Calculated properties

YbMn2Ge2 (I4/mmm), +1.6% biaxial strain in the (001) plane; PBEsol (remark: not the ground state; 4f moments left out); net magnetic moment 0.81 μB per atom
NaBaVF₆ (No. 149), under biaxial strain of +1% in the (0001) plane; TASK; net magnetic moment 0.22 μB per atom
MnCo₄Ni₄ (No. 139); HSE06; net magnetic moment 1.75 μB per atom
Fe₅Sn₂Si (No. 65); AM05 (remark: not the ground state); net magnetic moment 0.16 μB per atom
CeSn (No. 221); PBEsol+SOC; net magnetic moment 0.61 μB per atom
MnFeRhGe (F-43m), -2.4% biaxial strain in the (111) plane, other dimensions held; LDA; net magnetic moment 1.00 μB per atom
Au2Cu2O3 (I41/amd), on the lattice of Ag2Cu2O3; HSE06 (remark: doubtful); net magnetic moment 0.29 μB per atom
RbErS2 (R-3m); r2SCAN; net magnetic moment 0.75 μB per atom
Ba2CoOsO6 (P4/mmm), P4/mmm order with 33% unlike pairs; PBEsol+SOC; net magnetic moment 0.30 μB per atom
UIrSn₂ (No. 71); PBEsol; net magnetic moment 0.57 μB per atom
MgV4Co5 (P4/mmm); LAK; net magnetic moment 0.73 μB per atom
GdMnTiSn2 (I-4m2); PBEsol (remark: not the ground state; doubtful); net magnetic moment 1.69 μB per atom
Rb₂MnFeC₆N₆ (No. 225); AM05; net magnetic moment 0.06 μB per atom
CoNi3Se4 (P-43m), -0.5% biaxial strain in the (110) plane; mBEEF; net magnetic moment 0.15 μB per atom
Sr₂FeMoO₆ (No. 87); r2SCAN; net magnetic moment 0.40 μB per atom [measured: saturation moment per atom = 0.38 μB (B-site ordered tetragonal double perovskite, ceramic, 5 K, SQUID magnetometry)]
Mo₂Ru₇Co₃ (No. 6), shear strain of +6.75% between the [100] and [010] directions; r²SCAN+rVV10; net magnetic moment 0.28 μB per atom
Sr₂Fe₃O₅ (No. 71), same cell size and shape as Sr₂Cu₃O₅; PBEsol; net magnetic moment 1.05 μB per atom
CuV₂O₆ (No. 2), -2% [001] uniaxial strain; r2SCAN; net magnetic moment 0.11 μB per atom
RhCo3Ni2Cu6 (I4/mmm); PBEsol; net magnetic moment 0.56 μB per atom
Ti (No. 223); PBEsol; net magnetic moment 0.37 μB per atom
Ru₄Ir₃RhCo₂ (No. 5); PBEsol; net magnetic moment 0.10 μB per atom
Fe₃Pd₄ (No. 146); r2SCAN; net magnetic moment 1.54 μB per atom
FePt₄Zn (No. 123), under biaxial strain of -3% in the (001) plane; LDA; net magnetic moment 0.53 μB per atom
Co₂Pd₇ (No. 162); LDA; net magnetic moment 0.69 μB per atom